{"compound": "Mg₂Ge₂SbAs₂P", "space_group": "C2, No. 5", "method": "HSE12", "calculated E_g [eV]": 1.67}
{"compound": "Ti₂Nb₃Ru₅(100) surface", "space_group": "C2/m, No. 12", "system": "19.4 Å thick layer", "method": "HSEsol", "calculated E_g [eV]": 0.00}
{"compound": "layered perovskite SRO214(001) surface", "space_group": "I4/mmm, No. 139", "system": "6.3 Å thick layer", "method": "HSE06", "calculated E_g [eV]": 0.00}
{"compound": "TaTcIrAl(110) surface", "space_group": "F4̄3m, No. 216", "system": "6.5 Å thick layer", "method": "HSE06", "calculated E_g [eV]": 0.00}
{"compound": "Cs2MgSi", "space_group": "Cmcm", "method": "HSE06", "calculated E_g [eV]": 0.71}
{"compound": "chalcopyrite CdSiSb₂", "method": "PBEsol", "calculated E_g [eV]": 0.20}
{"compound": "Sc3CoIn3Ge2", "space_group": "P-62m", "method": "HSE06", "calculated E_g [eV]": 0.00}
{"compound": "In3GaSe4", "space_group": "Pm-3m", "method": "HISS", "calculated E_g [eV]": 0.00}
{"compound": "Ga2SeSTe", "space_group": "Cc", "method": "HSE12", "calculated E_g [eV]": 3.06}
{"compound": "TiVSn₂S₈", "space_group": "P2/m, No. 10", "system": "two-dimensional crystal, number of layers: 2", "method": "r2SCAN", "calculated E_g [eV]": 0.00}
{"compound": "TaNb₂C₃", "space_group": "P4/nmm, No. 129", "method": "HISS+SOC", "calculated E_g [eV]": 0.00}
{"compound": "W3MoCr2", "space_group": "P4/mmm", "system": "(110) surface, 8.6 Å film", "method": "LDA", "calculated E_g [eV]": 0.00}
{"compound": "Ca₂IrZn₆", "space_group": "P3̄m1, No. 164", "method": "BLYP", "calculated E_g [eV]": 0.00}
{"compound": "Y3Pd2", "space_group": "P4/mbm", "system": "(100) surface, 11.5 Å film", "method": "HISS", "calculated E_g [eV]": 0.00}
{"compound": "NiAuSn₄(101) surface", "space_group": "P4/mmm, No. 123", "system": "11.2 Å thick layer", "method": "PBEsol", "calculated E_g [eV]": 0.00}
{"compound": "AuSb", "space_group": "Pnma, No. 62", "method": "PBEsol", "calculated E_g [eV]": 0.00}
{"compound": "RuRhCo", "space_group": "I4mm, No. 107", "method": "PBEsol", "calculated E_g [eV]": 0.00}
{"compound": "InAlP₂(110) surface", "space_group": "I4̄2d, No. 122", "system": "8.0 Å thick layer", "method": "WC", "calculated E_g [eV]": 1.49, "experimental value": "Al0.5In0.5P (alloy, F-43m): smallest direct gap = 2.69 eV (film, 5 K)"}
{"compound": "LaNiGe₂(001) surface", "space_group": "Cmcm, No. 63", "system": "6.3 Å thick layer", "method": "HSE06", "calculated E_g [eV]": 0.00}
{"compound": "MgPb₂S₃(001) surface", "space_group": "Immm, No. 71", "system": "12.2 Å thick layer", "method": "LDA", "calculated E_g [eV]": 1.20}
{"compound": "Ta₃W₂Mo₂(010) surface", "space_group": "P1̄, No. 2", "system": "17.9 Å thick layer", "method": "HSE06", "calculated E_g [eV]": 0.00}
{"compound": "MgCoAs", "space_group": "Pnma", "system": "(010) surface, 3.9 Å film", "method": "r2SCAN", "calculated E_g [eV]": 0.00}
{"compound": "Sr₂Pd₄P₃(100) surface", "space_group": "I4̄m2, No. 119", "system": "4.2 Å thick layer", "method": "HLE17", "calculated E_g [eV]": 0.00}
{"compound": "CrAg₃S₄", "space_group": "Fmm2, No. 42", "method": "HSE06", "calculated E_g [eV]": 0.00}
{"compound": "CdSnSb₂", "system": "(110) slab, thickness of about 14 Å, with substitution of the outermost Sb by Bi", "method": "vdW-DF3-opt2", "remark": "doubtful: the gap is so narrow that the bands may be crossed or inverted", "calculated E_g [eV]": 0.13}
{"compound": "Zr4TiN5", "space_group": "I4/m", "system": "(110) surface, 10.0 Å film", "method": "HSE06", "calculated E_g [eV]": 0.00}
{"compound": "Cu₂Sb₂S₅", "space_group": "C2/m, No. 12", "system": "two-dimensional crystal, 1 ML", "method": "HSE06+D3(BJ)", "calculated E_g [eV]": 0.00}
{"compound": "Pt4Ag", "space_group": "R-3m", "system": "(10-11) surface, 9.5 Å film", "method": "HSE06", "calculated E_g [eV]": 0.00}
{"compound": "CoGe₂ (cobalt digermanide)", "system": "(100) slab, ~7 Å thick", "method": "LDA", "calculated E_g [eV]": 0.00}
{"compound": "ZrTiSi(001) surface", "space_group": "I4/mmm, No. 139", "system": "7.3 Å thick layer", "method": "PBEsol+DMFT", "calculated E_g [eV]": 0.00}
{"compound": "IrPt₃(100) surface", "space_group": "P4/nmm, No. 129", "system": "4.1 Å thick layer", "method": "HSEsol", "calculated E_g [eV]": 0.00}
{"compound": "Sc₃FeRu₂Si₃", "space_group": "Amm2, No. 38", "method": "r2SCAN", "calculated E_g [eV]": 0.00}